Computed values

At the rVV10 level, titanium disulphide (P63/mmc, No. 194) (uniaxial strain ∥ [0001]: -1.5%, transverse dimensions constant) (remark: without LO-TO splitting) shows a highest phonon wavenumber at q = 0 (without LO–TO splitting) of 372 cm⁻¹.
At the PBEsol level, RuNiAl2 (P4/mmm) (-3% biaxial strain in the (001) plane, other dimensions held) (remark: without LO-TO splitting) shows a highest phonon wavenumber at q = 0 (without LO–TO splitting) of 405 cm⁻¹.
According to LDA, orthorhombic iron diselenide (ε_[001] = -1.5%, uniaxial) (remark: doubtful; without LO-TO splitting) has a highest phonon wavenumber at q = 0 (without LO–TO splitting) of 343 cm⁻¹.
At the LDA level, HfZr3O8 (C222, No. 21) (remark: without LO-TO splitting) shows a highest phonon wavenumber at q = 0 (without LO–TO splitting) of 808 cm⁻¹.
At the MACE-MPA-0 (machine-learned potential) level, a 2D form of bismuth tellurium iodide (biaxial in-plane strain ε = -1%) (remark: without LO-TO splitting) shows a highest phonon wavenumber at q = 0 (without LO–TO splitting) of 158 cm⁻¹.
At the PET-OMat-S (machine-learned potential) level, ZrTa3Si4 (Pmm2, No. 25) (remark: without LO-TO splitting) shows a highest phonon wavenumber at q = 0 (without LO–TO splitting) of 393 cm⁻¹.
According to PBEsol, Sb3AsSe3 (R3m) (remark: without LO-TO splitting) has a highest phonon wavenumber at q = 0 (without LO–TO splitting) of 232 cm⁻¹.
According to PBEsol, CsCl-type AgSc (remark: without LO-TO splitting) has a highest phonon wavenumber at q = 0 (without LO–TO splitting) of 167 cm⁻¹.
According to PBE, In3NAs2 (I-4m2, No. 119) (remark: without LO-TO splitting) has a highest phonon wavenumber at q = 0 (without LO–TO splitting) of 367 cm⁻¹.
Experiment gives Ag2O (Pn-3m) a highest zone-centre phonon of 540 cm⁻¹ (powder, 300 K, far-infrared absorption). At the r2SCAN level, cubic Ag2O (Pn-3m) (remark: without LO-TO splitting) shows a highest phonon wavenumber at q = 0 (without LO–TO splitting) of 551 cm⁻¹.
When unstrained GeSe (gamma, hexagonal layered, P63mc) is measured, the highest zone-centre phonon is 269 cm⁻¹ (Raman spectroscopy). According to rVV10, α-GeSe (Pnma) (-2% biaxial strain in the (100) plane) (remark: without LO-TO splitting) has a highest phonon wavenumber at q = 0 (without LO–TO splitting) of 206 cm⁻¹.
At the PET-OMAD-S (machine-learned potential) level, Ga4Sb3P (P-43m, No. 215) (using the In4Sb3P cell parameters) (remark: without LO-TO splitting) shows a highest phonon wavenumber at q = 0 (without LO–TO splitting) of 223 cm⁻¹.
At the PBEsol level, rosiaite-type calcium metaantimonate (remark: without LO-TO splitting) shows a highest phonon wavenumber at q = 0 (without LO–TO splitting) of 648 cm⁻¹.
According to AIREBO (force field), a sheet of C (+2.4% biaxial strain in its plane) (remark: without LO-TO splitting) has a highest phonon wavenumber at q = 0 (without LO–TO splitting) of 1563 cm⁻¹.
At the PBE level, Cu3HgC (Pm-3m, No. 221) (remark: without LO-TO splitting) shows a highest phonon wavenumber at q = 0 (without LO–TO splitting) of 549 cm⁻¹.
At the GFN1-xTB (tight binding) level, titanium monosulphide (P-6m2, No. 187) (ε_[0001] = -1%, uniaxial) (remark: without LO-TO splitting) shows a highest phonon wavenumber at q = 0 (without LO–TO splitting) of 295 cm⁻¹.
According to PBEsol, BC2As (Pmm2) (+2% biaxial strain in the (100) plane) (remark: without LO-TO splitting) has a highest phonon wavenumber at q = 0 (without LO–TO splitting) of 909 cm⁻¹.
According to PBEsol, Al2PCl (R-3m, No. 166) (using the In2PCl cell parameters) (remark: without LO-TO splitting) has a highest phonon wavenumber at q = 0 (without LO–TO splitting) of 230 cm⁻¹.
According to MACE-MPA-0 (machine-learned potential), GaInAsBi (P3m1, No. 156) (remark: without LO-TO splitting) has a highest phonon wavenumber at q = 0 (without LO–TO splitting) of 209 cm⁻¹.
According to MACE-MPA-0 (machine-learned potential), K2CuMnF6 (Fm-3m, No. 225) (remark: without LO-TO splitting) has a highest phonon wavenumber at q = 0 (without LO–TO splitting) of 386 cm⁻¹.
According to rVV10, ReSSe (R3m) (remark: without LO-TO splitting) has a highest phonon wavenumber at q = 0 (without LO–TO splitting) of 337 cm⁻¹.
At the LDA level, Mg2CdHg2Se5 (I-4m2, No. 119) (remark: without LO-TO splitting) shows a highest phonon wavenumber at q = 0 (without LO–TO splitting) of 306 cm⁻¹.
According to PBEsol, zincblende SnGe (remark: without LO-TO splitting) has a highest phonon wavenumber at q = 0 (without LO–TO splitting) of 228 cm⁻¹.
According to PBEsol, ScGa2AlN4 (Cmmm, No. 65) (remark: without LO-TO splitting) has a highest phonon wavenumber at q = 0 (without LO–TO splitting) of 681 cm⁻¹.
At the PBEsol level, Sr2ZrTiO6 (Amm2, No. 38) (remark: without LO-TO splitting) shows a highest phonon wavenumber at q = 0 (without LO–TO splitting) of 769 cm⁻¹.
At the PBE level, LiCaGaAs2 (P3m1, No. 156) (biaxially strained by -1.2% in the (0001) plane) (remark: without LO-TO splitting) shows a highest phonon wavenumber at q = 0 (without LO–TO splitting) of 383 cm⁻¹.
At the PET-OMAD-S (machine-learned potential) level, a 2D form of BiSbCl6 (remark: without LO-TO splitting) shows a highest phonon wavenumber at q = 0 (without LO–TO splitting) of 259 cm⁻¹.
In experiments on unstrained ZnSe (zinc blende, F-43m), the highest zone-centre phonon is 205 cm⁻¹ (powder, 300 K, Raman scattering). According to PBEsol, zinc monoselenide (biaxially strained by +1.2% in the (001) plane) (remark: without LO-TO splitting) has a highest phonon wavenumber at q = 0 (without LO–TO splitting) of 206 cm⁻¹.
At the SevenNet-l3i5 (machine-learned potential) level, CrMnAs2 (P-3m1) (remark: without LO-TO splitting) shows a highest phonon wavenumber at q = 0 (without LO–TO splitting) of 219 cm⁻¹.
At the PBEsol level, Rb4PtPd (R-3m, No. 166) (remark: without LO-TO splitting) shows a highest phonon wavenumber at q = 0 (without LO–TO splitting) of 78 cm⁻¹.
At the LDA level, orthorhombic germanium(II) sulfide (biaxially strained by +3.6% in the (100) plane) (remark: without LO-TO splitting) shows a highest phonon wavenumber at q = 0 (without LO–TO splitting) of 316 cm⁻¹.
According to GFN1-xTB (tight binding), Ga2PAs (R3m) (remark: without LO-TO splitting) has a highest phonon wavenumber at q = 0 (without LO–TO splitting) of 328 cm⁻¹.